First-principles data

rSCAN run on Pb2SnMgSe4 (Pm) (remark: doubtful: it includes the strain energy of another functional's geometry) finished: formation energy per atom = -0.69 eV atom⁻¹
SevenNet-0 (machine-learned potential) run on BaCu3Rh2 (P6/mmm, hexagonal) finished: formation energy per atom = -0.05 eV atom⁻¹
r2SCAN run on CNVW3 (Imm2, orthorhombic) finished: formation energy per atom = -0.26 eV atom⁻¹
r2SCAN run on CaO4Ti2 (Cmcm, orthorhombic) finished: formation energy per atom = -3.24 eV atom⁻¹
PBEsol run on AlB2-type B2Hf finished: formation energy per atom = -1.08 eV atom⁻¹ [expt.: formation enthalpy = -80 kcal/mol (298 K)]
r2SCAN run on CdPRb (P4/nmm, tetragonal) finished: formation energy per atom = -0.45 eV atom⁻¹
rSCAN run on Mg5O6Zn (P-3m1, trigonal) (remark: doubtful: it includes the strain energy of another functional's geometry) finished: formation energy per atom = -2.81 eV atom⁻¹
PBEsol run on AlGaMgS3Te (P1, triclinic) finished: formation energy per atom = -0.90 eV atom⁻¹
r2SCAN run on CMo2N3Ta2 (Pmm2, orthorhombic) finished: formation energy per atom = -0.68 eV atom⁻¹
HSE06 run on AgCu2Sn (Ama2, orthorhombic) (remark: doubtful: it includes the strain energy of another functional's geometry) finished: formation energy per atom = 0.02 eV atom⁻¹
RPA@r2SCAN run on H2IK (Pmmn, orthorhombic) finished: formation energy per atom = -0.88 eV atom⁻¹
revTPSS run on GaIn4N5 (R3m, rhombohedral) (remark: doubtful: it includes the strain energy of another functional's geometry) finished: formation energy per atom = 0.05 eV atom⁻¹
HSE06 run on stannite-type Cu2GeSe4Zn finished: formation energy per atom = -0.49 eV atom⁻¹
r2SCAN+rVV10 run on Cd2Hg3Se8Zn3 (P3m1, trigonal) finished: formation energy per atom = -0.54 eV atom⁻¹
LDA run on SrMgAg2Si2 (P-3m1) finished: formation energy per atom = -0.29 eV atom⁻¹
LDA run on AlNaS2 (C2/c, monoclinic) (remark: doubtful: it relaxed to a cell whose proportions differ from the given one's by over 8%) finished: formation energy per atom = -1.29 eV atom⁻¹
PET-OMat-S (machine-learned potential) run on As2Ga5N3 (R3m, rhombohedral) finished: formation energy per atom = -0.13 eV atom⁻¹
HSE06 run on IrMg3Rh2 (Cmmm, orthorhombic) (remark: doubtful: it includes the strain energy of another functional's geometry) finished: formation energy per atom = -0.52 eV atom⁻¹
PBEsol run on CuNa2PS4 (I-42m, tetragonal) finished: formation energy per atom = -0.61 eV atom⁻¹
HSE06 run on AlNbPd2 (P4/mmm, tetragonal) finished: formation energy per atom = -0.73 eV atom⁻¹
MACE-MPA-0 (machine-learned potential) run on Bi2InOSc (P4/mmm, tetragonal) finished: formation energy per atom = -0.73 eV atom⁻¹
PET-OMAD-S (machine-learned potential) run on AlAs3Ga2 (Pmm2, orthorhombic) finished: formation energy per atom = -0.35 eV atom⁻¹
WC run on Zn2TiPbO6 (R3) (remark: doubtful: it includes the strain energy of another functional's geometry) finished: formation energy per atom = -1.74 eV atom⁻¹
r2SCAN+SOC run on GeS2 (I4/mcm, tetragonal) finished: formation energy per atom = 0.04 eV atom⁻¹ [expt.: GeS2 (P21/c): formation enthalpy = -125 kJ/mol (at 298 K, by fluorine bomb calorimetry)]
optB86b-vdW run on P3Sc4Se (Pm-3m, cubic) finished: formation energy per atom = -1.65 eV atom⁻¹
r2SCAN+rVV10+SOC run on As4BeMgSi2 (I-4, tetragonal) finished: formation energy per atom = -0.31 eV atom⁻¹
PET-MAD-S 1.6 (machine-learned potential) run on ClCs5F4 (C2/m, monoclinic) finished: formation energy per atom = -2.73 eV atom⁻¹
HSE06 run on Cd3Mg3Se5Te (P3m1) finished: formation energy per atom = -1.03 eV atom⁻¹
rSCAN run on InGa3N3As (P3m1) (remark: doubtful: it includes the strain energy of another functional's geometry) finished: formation energy per atom = -0.23 eV atom⁻¹
HSE06 run on Cd2PbRb2Te4 (C2/m, monoclinic) finished: formation energy per atom = -0.79 eV atom⁻¹
PBEsol run on BiNbO4 (P-1) finished: formation energy per atom = -2.18 eV atom⁻¹
HSE06 run on HgSe2Zn (P63mc, hexagonal) (remark: doubtful: it includes the strain energy of another functional's geometry) finished: formation energy per atom = -0.56 eV atom⁻¹